formula	symmetry	case	functional	result	measured
Ga3AsSb2	P3m1	6 GPa	DFT-PBEsol	density of states N(E) averaged over approximately EF ± 0.2 eV 0.029 states/eV per atom	-
alpha-BiFeO3	-	-3% biaxial strain parallel to (0001), zero out-of-plane strain	LAK	net spin moment 0.0 Bohr magnetons per atom	BiFeO3 (perovskite): saturation moment per atom 0.01 μB (in a saturating field, 5 K, weak ferromagnetism of canted antiferromagnet, epitaxial film, SQUID magnetometry)
In4GaAs4Sb	I-4m2	(001) plane strained biaxially by -0.75%	DFT-PBEsol	lowest optical-branch frequency at the BZ center (negative for an imaginary mode) 32.64 cm-1	-
ordered Sn0.4Si0.2Ge0.4	R3m	2 GPa	HISS	computed band gap Eg 0.0 eV	-
AcZn2VN4	I-42m	-1% uniaxial strain along [001]	DFT-HSE06	computed lowest direct bandgap 2.684 eV	-
Cs2TaBiO6	Fm-3m	-	DFT-r2SCAN	atomic volume 15 Å³ per atom	-
Sc3RuLiAg	I4/mmm	-	DFT-HSE06	computed band gap Eg 0.0 eV	-
Sc2RuSn	P4/mmm	-	DFT (LDA)	density of states N(E) averaged over approximately EF ± 0.2 eV 0.374 states/eV per atom; average Fermi velocity 4.504 10⁵ m/s	-
TiRu2RhAl2	P2/m	-	DFT-HSE06	computed band gap Eg 0.0 eV	-
Ag2CuSn	Amm2	-	DFT-PBEsol	ΔEf 0.2 eV atom⁻¹	-
Pt2ZrS4Te2	P3m1	-	rVV10	bulk modulus K 44 GPa	-
ε-TaN	P-62m	(0001) plane strained biaxially by +0.8%	HISS+SOC	atomic volume 11 Å³ per atom	unstrained TaN (P-62m): volume 11.34 Å³/atom (diffraction)